Calculated properties

Calculations on CdAl₄P₄Se [R3m, #160] with r2SCAN shifted to the HSE06 gap yield a calculated onset above band gap of 0.92 eV, an onset of direct absorption at 10 per μm of 3.75 eV, a direct absorption at 589 nm of 0.00 per μm and an efficiency of an ideal solar cell 0.5 μm thick by direct absorption of 2.0 %.
Calculations on Li₂NiCo(PO₄)₂ [P2₁/m, #11] with r2SCAN+U shifted to the HSE06 gap yield a refractive index at long wavelengths of 1.71, an electronic permittivity of 2.92, a refractive index at 589 nm of 1.73, a birefringence at long wavelengths of 0.015, a birefringence at 589 nm of 0.014 and a Abbe number of 59.
Calculations on CaY₂Ag₂Al₇ [R-3m, #166] with DFT (r2SCAN) yield a unscreened plasma energy of free electrons of 3.99 eV, a least unscreened plasma energy over polarisations of 3.42 eV, a lowest plasmon of 13.39 eV, a plasmonic quality −ε1/ε2 at 633 nm of 0.01, a sunlight absorbed by an opaque piece of 41 % and a daylight through a 10 nm film of 17 %.
Calculations on Ru₂ZnAl₃ [P4/mmm, #123] with DFT (r2SCAN) yield an elastic constant (C11) of 289 GPa, an elastic constant (C12) of 117 GPa, an elastic constant (C13) of 114 GPa, an elastic constant (C33) of 279 GPa, an elastic constant (C44) of 112 GPa and an elastic constant (C66) of 112 GPa.
Calculations on Na₆TlSb₄ [C2/c, #15] with r2SCAN+rVV10 yield a reflectance (450 nm) of 41 %, a reflectance (550 nm) of 41 %, a reflectance (633 nm) of 41 % and a reflectance (650 nm) of 42 %.
With r2SCAN+rVV10, we obtain for Na₃BaYb₂BiSb₂ [Amm2, #38] a nearest neighbours (Na–Bi) of 3.02 Å, a nearest neighbours (Na–Sb) of 3.04 Å, a nearest neighbours (Yb–Bi) of 3.34 Å and a nearest neighbours (Na–Ba) of 3.48 Å.
With DFT (r2SCAN), we obtain for KFeCrS3 [P21/m] a mean Bader basin volume (K) of 20.9 Å³, a mean Bader basin volume (Fe) of 11.6 Å³, a mean Bader basin volume (Cr) of 9.8 Å³ and a mean Bader basin volume (S) of 27.3 Å³.
With DFT (r2SCAN), we obtain for BaPdSn₂Si [I4mm, #107] a mean interband ε2 from 800 to 2500 nm of 30.
With DFT (r2SCAN), we obtain for Co₅Pt [P-62m, #189] a mean Bader charge (Co) of 0.18 e and a mean Bader charge (Pt) of -0.90 e.
With r2SCAN+rVV10, we obtain for Sr₂AgTe₃ [Cmcm, #63] a states at Fermi level with spin-orbit coupling of 0.59 per eV per atom.
With r2SCAN+U, we obtain for BaCuCrF₇ [Cc, #9] a site moments (Cu) of -0.76 μB and a site moments (Cr) of 2.36 μB.
With r2SCAN+rVV10, we obtain for K₃PmBi₂Se₆ [C2/m, #12] a nearest neighbours (Pm–Se) of 2.95 Å, a nearest neighbours (Bi–Se) of 2.96 Å and a nearest neighbours (K–Se) of 3.27 Å.
Calculations on Pd₈AgBi₂ [C2/m, #12] with DFT (r2SCAN) yield a volume of 17.1 Å³/atom.
With DFT (r2SCAN), we obtain for Na₅GdMo₄O₁₆ [I4₁/a, #88] a volume of 14.3 Å³/atom.
Calculations on LiCuZrSe₃ [P2₁/m, #11] with DFT (r2SCAN) yield a volume of 21.0 Å³/atom.
With r2SCAN+rVV10, we obtain for Na3PbIn3Br8 [R-3m] an electron density of states mass of 0.54 m_e, an effective density of conduction states at 300 K of 1e+19 per cm³, a distance to the next conduction band of 0.38 eV, a hole mass of 1.0 m_e, a hole density of states mass of 1.9 m_e and an effective density of valence states at 300 K of 6.4e+19 per cm³.
With hybrid DFT (HSE06), we obtain for Cd₃In₂S₆ [R3, #146] a calculated least direct gap of 2.28 eV and a calculated band gap with spin-orbit coupling of 2.28 eV.
With r2SCAN+rVV10, we obtain for C₁₅H₁₀ClNOS₂ [P-1, #2] a nearest neighbours (C–H) of 1.08 Å, a nearest neighbours (C–O) of 1.22 Å, a nearest neighbours (C–N) of 1.30 Å, a nearest neighbours (C–C) of 1.38 Å, a nearest neighbours (C–S) of 1.72 Å and a nearest neighbours (C–Cl) of 1.74 Å.
With DFT (r2SCAN), we obtain for Pd₃Pt₂Ag [P4/mmm, #123] a states at the Fermi level per eV per atom of its element (Pd 4d) of 1.19, a states at the Fermi level per eV per atom of its element (Pt 5d) of 1.48 and a states at the Fermi level per eV per atom of its element (Ag 4d) of 0.096.
With r2SCAN+rVV10, we obtain for C₁₂H₁₅ClN₂OS [P-1, #2] a distance to the next valence band of 0.10 eV.
Calculations on Sc₂MgCBi [P4/mmm, #123] with DFT (r2SCAN) yield a bulk modulus of 93 GPa.
With r2SCAN+U+rVV10, we obtain for RbTlFe2I8 [C2/m] a volume of 43.1 Å³/atom.
Measurements on MgSiO3 (Pbca) find a longitudinal speed of sound of 8 km/s (polycrystal, acoustic measurement), a transverse speed of sound of 4.87 km/s (pyroxene (enstatite)), a mean speed of sound of 5.376 km/s (measured elastic constants) and a Debye temperature of 719 K (enstatite). Calculations on MgSiO3 [Pbca] with DFT (r2SCAN) yield a bulk over shear modulus of 1.38, a longitudinal sound speed of 8.18 km/s, a transverse sound speed of 4.96 km/s, a mean sound speed of 5.48 km/s, a Debye temperature of 748 K and a minimum lattice thermal conductivity of 2.1 W/(m K).
With r2SCAN+rVV10, we obtain for the 237Np Mössbauer resonance in Cs₂CdNp₃S₈ [Cm, #8] a mean isomer shift against NpAl2 of -4 mm/s.